Calculated properties

AlInZn3 in P63mc | HSE (remark: doubtful: the k-mesh, or the interpolation on it, may be too coarse) | density of states N(E) averaged over approximately EF ± 0.2 eV 0.279 states/eV per atom
C54 TiGe2, -1% (001) biaxial strain | r²SCAN | lattice constant a 4.995 angstrom | length of lattice vector b 8.539 angstrom | unit-cell parameter c 8.773 angstrom | volumetric mass density 6.857 g cm⁻³ | average nearest-neighbour interatomic distance 2.619 angstrom | shortest Ge–neighbor distance in the first coordination shell 2.619 angstrom; vs expt.: TiGe2 (Fddd): a = 8.611, b = 5.031, c = 8.789 Å (powder XRD, on the paper's own axes); unstrained TiGe2 (TiSi2 type, Fddd): density = 6.69 g/cm³ (X-ray)
Li3RhO4 in Cmmm | HISS (remark: not the ground state) | magnetic moment 0.25 μ_B/atom
FrYSe2 in R-3m | PET-MAD-S 1.6+D3(BJ) (machine-learned potential) | ΔEf -1.96 eV per atom
ZnHg2CdTe4 in Cm | HSE | electron effective mass m* 0.06 mₑ
hexagonal GeSb4Te7 in P-3m1, ε_[1-100] = +0.8%, uniaxial | HISS | calculated electronic band gap 0.59 eV; vs expt.: GeSb4Te7 (amorphous): optical gap = 0.5 eV (film, optical transmission)
V2CrS6 in P-31m | HSE (remark: doubtful: it includes the strain energy of another functional's geometry) | ΔEf -0.87 eV per atom
InCdPS in R3m, ε_[0001] = -1.2%, uniaxial | HSE | calculated electronic band gap 1.62 eV
YAlF6 in Fm-3m, -3% biaxial strain in the (001) plane | GGA-PBEsol | volume per atom 14.8 A^3/atom
AgTiZr in I4mm, ε_[100] = +2%, uniaxial | GGA-PBEsol | frequency of the lowest Γ-point optical mode (negative values denote imaginary frequencies) 125.8 1/cm
GaAu2Zr in Fm-3m | HSE | calculated electronic band gap 0.00 eV
Al3Ga2N5 in R3m | PET-OMAD-S (machine-learned potential) (remark: without LO-TO splitting) | highest Γ-point phonon frequency 811 1/cm
Sn2Hf in Cmcm | HISS | density of states N(E) averaged over approximately EF ± 0.2 eV 0.280 states/eV per atom
L12 PtFe3, +1.5% (111) biaxial strain | MACE-MPA-0 (machine-learned potential) (remark: without LO-TO splitting) | highest Γ-point phonon frequency 214 1/cm
Hf3ZrC2N2 in P-6m2 | SG4 | ΔEf -1.33 eV per atom
AuV in P2/m | GGA-PBEsol | bulk elastic modulus 203 GPa